WMoN2 (Cc, #9), -1% equibiaxial strain in (001) by DFT (r2SCAN) → V/N 10.1 Å^3/atom
BaCaVO4 (I4mm, #107), lattice parameters set to SrCaVO4 values by DFT (LDA) → DOS near EF (about ±0.2 eV) 0.328 states/eV per atom, largest on-site spin moment 0.514 μ_B
SnPtSe4, sheet by HSE06@PBE → calculated minimum direct energy gap 1.863 eV
Li3Co2NiO6 (C2/m, #12), +0.8% equibiaxial strain in (001) by DFT (PBEsol) (remark: doubtful) → DOS near EF (about ±0.4 eV) 0.435 states/eV per atom
MgSn3O4 (P4mm) by rev-vdW-DF2 → electron effective mass 0.49 m_0
ferberite (FeWO4) (P2/c), +1.6% uniaxial strain along [001], other dimensions held by DFT (PBE) → DOS near EF (about ±0.4 eV) 0.459 states/eV per atom, DOS spin polarization near EF -99.82 %, largest on-site spin moment 3.579 μ_B, E_strained − E_unstrained 2.093 meV/atom, uniaxial stress (tension positive) 4.144 GPa [measured: FeWO4 (P2/c): ordered moment 4.75 μB (for Fe, at 30 K, by neutron diffraction, on a powder)]
stishovite (SiO2) by PET-OMat-S (machine-learned potential) → isotropic shear modulus μ (Hill approximation) 198.1 GPa, Young's modulus (Voigt–Reuss–Hill average) 476.0 GPa, C11 377.1 GPa, C12 161.5 GPa, C13 178.7 GPa, C33 687.7 GPa [measured: shear modulus 220 GPa (ultrasonic sound velocities), Young's modulus 536.2 GPa (single crystal, Hill average of measured single-crystal constants), C11 453 GPa (stishovite (rutile structure), 298 K), C12 211 GPa (stishovite (rutile structure), 298 K), C13 203 GPa (stishovite (rutile structure), 298 K), C33 776 GPa (stishovite (rutile structure), 298 K)]
HfPtSe4, sheet by PBE0@PBE → IP 5.72 eV